Calculated properties

With optB86b-vdW, we obtain for orthorhombic NdMgSb2 (Pbcm, No. 57) a formation energy from the elements of -0.8 eV per atom.
Calculations on rhombohedral YAl3Ge3 (R-3, No. 148) with r²SCAN yield a theoretical electronic band gap of 0.0 eV.
Calculations on hexagonal YTc2 (P63/mmc, No. 194) with r²SCAN yield a density ρ of 8.60 g/cm3, an E_compound − E_competing phases of -134 meV per atom, a cohesive energy E_c of 5.72 eV per atom and a density of states at the Fermi level of 1.14 per eV per atom.
Calculations on orthorhombic CuSbTe2 (Pnma, No. 62) with HSE06+D3 yield a net magnetic moment μ of 0.0 μ_B/atom.
With r²SCAN, we obtain for monoclinic Li4ZnAlAs3 (Cm, No. 8) a density ρ of 3.63 g/cm3, an E_compound − E_competing phases of -25 meV per atom and a cohesive energy E_c of 2.96 eV per atom.
Calculations on orthorhombic ZnTi6N4 (Cmcm, No. 63) with anisotropic Eliashberg theory in r²SCAN yield an anisotropic Eliashberg T_c (r2SCAN) of 0.7 K.
As measured, Nd2SiO5 (P21/c) has a thermal conductivity of 2.26 W/(m K) (polycrystal, 295 K, hot disk). Calculations on Nd2SiO5 (P21/c) (temperature: 300) with HSE06 yield a maximum directional lattice thermal conductivity κ_lat at T = 300 K (BTE with HSE06 force constants) of 4.00 W/(m K), a κ_L,avg (300 K, isotopically pure, BTE, HSE06) of 3.41 W/(m K), a proportion of heat-carrying phonon scattering due to 4-phonon interactions at 300 K (Peierls-Boltzmann equation, HSE06 hybrid functional) of 5.2 %, a mean free path above which phonons carry half of the heat at 300 K (Boltzmann transport, HSE06) of 34.1 nm, a BTE-calculated a-axis lattice thermal conductivity κ_L at T = 300 K at the HSE06 level of 3.37 W/(m K) and a HSE06 phonon thermal conductivity in the b direction at 300 K from Boltzmann transport theory of 2.82 W/(m K).
Calculations on skippenite (Bi2TeSe2) (R-3m, No. 166) with AMSET without the carriers' screening of phonons (r²SCAN's bands fitted to HSE06's, with spin-orbit coupling) yield an electron mobility at 900 K (AMSET) of 73 cm² V⁻¹ s⁻¹, an AMSET thermopower at n = 10¹⁹ cm⁻³ and T = 900 K of -132 μV/K, a second-best-axis μ_n at 900 K computed with AMSET of 106 cm² V⁻¹ s⁻¹, an intrinsic electron–polar-phonon scattering rate at 900 K of 116.1 per ps, a fraction of electron scattering due to polar phonons in the pure crystal at 900 K of 93 % and an AMSET n-type conductivity at 900 K for n = 10¹⁹ cm⁻³ of 192 S/cm.
When InS (orthorhombic, Pnnm) is measured, the density is 5.2 g/cm³ (298 K). With r²SCAN+rVV10, we obtain for InS (Cmce) a density ρ of 5.41 g/cm3, an E_compound − E_competing phases of 13 meV per atom and a cohesive energy E_c of 3.54 eV per atom.
Calculations on hexagonal Li3Sn3Ge2 (P63/mcm, No. 193) with r²SCAN yield a width of the hyperbolic energy window of 0.00 eV, a C*_ab of 0.0, a L* of 93, an a* (CIE 1976 L*a*b*) of 0.00, a CIE 1976 colour parameter b* of 0.0 and a smallest principal plasma frequency ħω_p of 5.11 eV.
Calculations on rhombohedral NaTa3Ir3CuSn2Sb2 (R3m, No. 160) (temperature: 300) with Boltzmann equation in PET-MAD, on a structure that the potential relaxed and DFT didn't yield an average lattice thermal conductivity at 300 K from the Boltzmann transport equation with a machine-learned potential of 4.65 W/(m K), a largest principal value of the lattice thermal conductivity tensor at 300 K (machine learning interatomic potential, phonon BTE) of 6.15 W/(m K), a MLIP-BTE phonon thermal conductivity at 300 K, minimised over all directions of 1.65 W/(m K), a max/min LTC anisotropy at 300 K (MLIP-BTE) of 3.74, a directionally averaged lattice thermal conductivity κ_L of the isotopically pure crystal at 300 K from the phonon BTE with an ML potential of 4.67 W/(m K) and a phonon ⟨Γ/ω⟩ at 300 K (MLIP, BTE) of 0.87 %.
With HSE06, we obtain for tetragonal K2Hg2Cd4TeSe6 (P42nm, No. 102) a theoretical electronic band gap of 1.7 eV.
Calculations on monoclinic Sc2TaN3 (C2/m, No. 12) with r²SCAN yield an atomic volume of 11 Å3/atom.
With HSE06, we obtain for tetragonal BeB2S4 (I-4, No. 82) (temperature: 300) a maximum directional lattice thermal conductivity κ_lat at T = 300 K (BTE with HSE06 force constants) of 77.14 W/(m K), a κ_L,avg (300 K, isotopically pure, BTE, HSE06) of 66.30 W/(m K), a proportion of heat-carrying phonon scattering due to 4-phonon interactions at 300 K (Peierls-Boltzmann equation, HSE06 hybrid functional) of 2.1 %, a mean free path above which phonons carry half of the heat at 300 K (Boltzmann transport, HSE06) of 173.5 nm, a BTE-calculated a-axis lattice thermal conductivity κ_L at T = 300 K at the HSE06 level of 56.17 W/(m K) and a HSE06 phonon thermal conductivity in the b direction at 300 K from Boltzmann transport theory of 56.17 W/(m K).
With Boltzmann equation in r²SCAN, we obtain for trigonal CeHfSbO6 (P-31c, No. 163) (temperature: 300) a mean phonon Γ/ω at 300 K (r2SCAN BTE) of 1.30 % and an off-diagonal share of the lattice thermal conductivity at 300 K from r2SCAN Boltzmann transport of 4.12 %.
With HSE06, we obtain for α-SeO2 a theoretical electronic band gap of 5.1 eV.
Experiment gives MgS (Fm-3m) a density of 2.66 g/cm³ (calculated from X-ray cell). With HSEsol, we obtain for zinc-blende MgS a theoretical minimum direct band gap of 4.45 eV, a density ρ of 2.09 g/cm3 and an E_compound − E_competing phases of 64 meV per atom.
Calculations on monoclinic CaCo5O10 (Cc, No. 9) with r²SCAN+U yield a bulk modulus B of 70 GPa.
Calculations on triclinic Li3Se4 (P-1, No. 2) with r²SCAN+rVV10 yield a density ρ of 3.69 g/cm3 and a cohesive energy E_c of 3.07 eV per atom.
With r²SCAN+rVV10 with independent particles and HSE06's gap, at 1550 nm, we obtain for ThMo6Se8 (R-3) (gap: HSE06, wavelength: 1550, thickness: 500) a refractive index n at 1550 nm (below the direct band gap) of 4.10 and a Δn at 1550 nm (for hν < direct E_g) of 0.313.
Calculations on the (10-12) surface of BaGe3 (P63/mmc) with r²SCAN yield a specific surface energy of 0.4 J m⁻².
Experimentally, NbSe2 (P63/mmc) has a work function of 5.9 eV. Calculations on rhombohedral NbSe2 (0001) (R-3m, No. 166) with r²SCAN+D4 yield a workfunction of 5.1 eV.
Calculations on orthorhombic NaAlTe3 (Pnma, No. 62) (temperature: 600, bands: hse06, carriers: electrons, doping: 19) with AMSET without the carriers' screening of phonons (r²SCAN's bands fitted to HSE06's, with spin-orbit coupling) yield an AMSET thermopower at n = 10¹⁹ cm⁻³ and T = 600 K of -428 μV/K, a maximum n-type power factor at 600 K (AMSET) of 12.3 μW/(cm K²), a maximum n-type power factor along the best axis at 600 K (AMSET) of 38.9 μW/(cm K²), a best-to-worst-axis S²σ ratio at 600 K from AMSET, at the electron concentration that maximizes the best-axis S²σ of 134.6 and a peak dimensionless figure of merit for electron carriers at 600 K with an assumed phonon thermal conductivity κ_ph of 0.47.
With r²SCAN, we obtain for tetragonal YB4 (221) (P4/mbm, No. 127) a specific surface energy of 2.0 J m⁻².
Calculations on cubic Ca6CeO8 (Fm-3m, No. 225) with HSE06 yield an atomic volume of 15 Å3/atom.
Calculations on MgNbO3 (R3c) with r²SCAN, for the best-conducting or the mean polarisation (remark: above a zero of ε1 at 0.27 eV that is too damped to count) yield a lowest plasmon excitation energy (polarization-averaged or polarized along the best-conducting direction) of 1.98 eV.
Calculations on Ca4CrV3O12 (R-3) with r²SCAN+U yield a net magnetic moment μ of 0.2 μ_B/atom.
With Meep, on r²SCAN with the gap of HSE06, we obtain for rhombohedral AgHg3Ti3NbO12 (R-3, No. 148) a flat-lens zone efficiency at λ = 532 nm of 66 %.
Calculations on hexagonal RaThHg2Pb2 (P-6m2, No. 187) with r²SCAN yield a formation energy from the elements of -0.5 eV per atom.
With r²SCAN, we obtain for CaMg3Cu20CdZn15 (R3m) a density ρ of 7.73 g/cm3, an E_compound − E_competing phases of 105 meV per atom, a cohesive energy E_c of 2.74 eV per atom and a density of states at the Fermi level of 0.22 per eV per atom.
Calculations on rhombohedral GeBr2 (R-3m, No. 166) with r²SCAN+D4 yield a shear modulus G of 9 GPa and a tensile modulus of 22 GPa.
With HSE06, we obtain for monoclinic Cu2Ti3Nb2O12 (P21/c, No. 14) an atomic volume of 12 Å3/atom.